{"formula": "hcp elemental silver", "xc": "SevenNet-0 (machine-learned potential)", "atomic volume [Å^3/atom]": 18, "experiment": "volume 17.81 Å³/atom (diffraction)"}